When cubic Si3Sb4 (#220) is calculated with PBE, the average volume per atom is 27.4 A^3/atom.
We ran PBEsol on hexagonal MnB2 (#191) (under biaxial strain of -1.6% in the (0001) plane) and found that its average volume per atom is 7.3 A^3/atom. When unstrained MnB2 (P6/mmm) is measured, the volume is 7.93 Å³/atom (diffraction).
When hexagonal CaMg4Y (#187) (under biaxial strain of -1.6% in the (0001) plane) is calculated with WC, the average volume per atom is 25.6 A^3/atom.
We ran MACE-MPA-0 (machine-learned potential) on orthorhombic NbIrGe (#62) (under biaxial strain of -0.75% in the (001) plane) and found that its average volume per atom is 15.6 A^3/atom. When unstrained NbIrGe (Pnma) is measured, the volume is 15.52 Å³/atom (diffraction).
When monoclinic ordered SnS0.4Se0.6 (#12) is calculated with MACE-MPA-0 (machine-learned potential), the average volume per atom is 26.7 A^3/atom.
We ran PBE on tetragonal BaFe2As2 (remark: doubtful) and found that its average volume per atom is 19.8 A^3/atom. Measurements on it find a volume of 20.43 Å³/atom (293 K, diffraction).
When tetragonal TbRhSi3 (#107) (under biaxial strain of +0.75% in the (001) plane) is calculated with CHGNet 0.3.0 (machine-learned potential), the average volume per atom is 17.1 A^3/atom.
We ran PBE on Mg3ZnO4 (Pm-3m) and found that its average volume per atom is 9.8 A^3/atom.
When tetragonal TaRuNiAl (#99) is calculated with r2SCAN, the average volume per atom is 13.9 A^3/atom.
When alpha-V2O5 (#59) is calculated with PBEsol, the average volume per atom is 12.7 A^3/atom. Experimentally, it has a volume of 12.65 Å³/atom (diffraction).
When tetragonal PbSnO2 (#129) (under biaxial strain of -1.6% in the (001) plane) is calculated with PBE+D3(BJ), the average volume per atom is 18.7 A^3/atom.
When tetragonal Zr5SiN8 (#82) is calculated with PBE, the average volume per atom is 13.6 A^3/atom.
We ran r2SCAN on merenskyite (PdTe2) (at a pressure of 3 GPa) and found that its average volume per atom is 23.8 A^3/atom. In experiments on PdTe2 (P-3m1) at ambient pressure, the volume is 23.90 Å³/atom (113 K, diffraction).
We ran r2SCAN on Ba2ScGaO4F2 (I4/mmm) and found that its average volume per atom is 13.7 A^3/atom.
We ran CHGNet 0.3.0 (machine-learned potential) on orthorhombic Pt5NiSi3 (#38) (under biaxial strain of -2% in the (001) plane) (remark: doubtful: it relaxed to a cell whose proportions differ from the given one's by over 8%) and found that its average volume per atom is 14.6 A^3/atom.
When monoclinic Na2CaSnO4 (#12) (under biaxial strain of -1.6% in the (010) plane) is calculated with PBEsol, the average volume per atom is 12.4 A^3/atom.
When zinc blende InBi is calculated with LDA, the average volume per atom is 36.8 A^3/atom. When InBi (P4/nmm) is measured, the volume is 29.88 Å³/atom (diffraction).
We ran r2SCAN on rhombohedral ordered KCl0.5Br0.5 (#166) and found that its average volume per atom is 33.5 A^3/atom.
When tetragonal ScSi2TaO8 (#119) is calculated with SevenNet-l3i5 (machine-learned potential), the average volume per atom is 10.6 A^3/atom.
When rhombohedral Zn7S5Se2 (#160) is calculated with PET-OMat-S+D3(BJ) (machine-learned potential), the average volume per atom is 20.3 A^3/atom.
When monoclinic NaSc2CuO4 (#12) is calculated with PBE, the average volume per atom is 12.9 A^3/atom.
We ran revPBE on cubic Fe (#225) (remark: doubtful) and found that its average volume per atom is 10.4 A^3/atom. Measurements on Fe (Im-3m) find a volume of 11.77 Å³/atom (300 K, diffraction).
We ran SevenNet-0 (machine-learned potential) on orthorhombic VNb2TaO8 (#35) and found that its average volume per atom is 12.1 A^3/atom.
When CuInSnO4 (Pmc21) (at 5 GPa) is calculated with MACE-MPA-0 (machine-learned potential), the average volume per atom is 11.9 A^3/atom.
We ran PBE on trigonal ordered Sn0.125Si0.375Ge0.5 (#156) and found that its average volume per atom is 23.9 A^3/atom.
We ran PBE on tetragonal Pb2HfNbO6 (#123) and found that its average volume per atom is 13.9 A^3/atom.
We ran PBEsol on alpha-Si3N4 (P31c) (-0.5% biaxial strain in the (11-20) plane) and found that its average volume per atom is 10.5 A^3/atom. When unstrained Si3N4 (P31c) is measured, the volume is 10.49 Å³/atom (diffraction).
When rhombohedral Zn5Ga (#155) is calculated with PET-OMat-S (machine-learned potential), the average volume per atom is 16.3 A^3/atom.
When Sr2CaO3 (P-3m1) (+2.4% biaxial strain in the (0001) plane) is calculated with SevenNet-0 (machine-learned potential), the average volume per atom is 17.0 A^3/atom.
When trigonal ErAl2Ge2 (#164) is calculated with PBEsol, the average volume per atom is 20.3 A^3/atom.
When NbWS3Se (P3m1) (+2% uniaxial strain along [11-20]) is calculated with PBE+D3(BJ), the average volume per atom is 18.8 A^3/atom.
When NaLaZr2O6 (Pmma) (+1.2% biaxial strain in the (010) plane) is calculated with PBE, the average volume per atom is 14.0 A^3/atom.